compound & space group & case & method & remark & volume [Å³ per atom] & observed \\
\hline
HInO2 & Pmn2_1 & +3% [001] uniaxial strain & PET-OMat-S (machine-learned potential) & - & 11 & unstrained HInO2 (Pmn21): volume 9.80 Å³/atom (diffraction) \\
L12 Pd3Fe & - & - & r2SCAN & - & 14 & - \\
TiTa2C3 & P-3m1 & - & PET-MAD-S 1.6 (machine-learned potential) & - & 11 & - \\
Zn2CaSb2 & P-3m1 & under biaxial strain of +3% in the (0001) plane & PET-MAD-S 1.6 (machine-learned potential) & - & 26 & unstrained Zn2CaSb2 (P-3m1): volume 25.50 Å³/atom (diffraction) \\
PtNiTe2 & P-3m1 & - & PET-OMat-S (machine-learned potential) & - & 20 & - \\
Lu4CoSn8 & Pmm2 & +0.5% biaxial strain in the (001) plane & PBEsol & - & 23 & - \\
AuNi2Ti & Fm-3m & - & EAM (force field) & - & 14 & - \\
Sn2Si4C3Ge3 & P3m1 & +1.6% [1-100] uniaxial strain & rev-vdW-DF2 & - & 18 & - \\
TlSnF3 & Pm-3m & - & r2SCAN & - & 20 & - \\
NiFe2Mn & C2/m & under biaxial strain of +2% in the (001) plane & PBEsol & doubtful & 11 & - \\
Al6Cu2Rh & C2/m & - & PBEsol & - & 16 & - \\
WTiO5 & I4mm & - & r2SCAN & - & 17 & - \\
Ta5NbN6 & Cm & -0.5% biaxial strain in the (010) plane & PBE & - & 11 & - \\
TiZrBa2O6 & P4mm & initial space group P4mm & rigid-ion Morse (force field) & doubtful & 14 & - \\
beta-mercuric sulfide & F-43m & - & r2SCAN & - & 26 & volume 25.05 Å³/atom (diffraction) \\
antiferrodistortive strontium titanium oxide & - & -1% [001] uniaxial strain & PBEsol+U & - & 12 & unstrained SrTiO3 (I4/mcm): volume 11.84 Å³/atom (diffraction) \\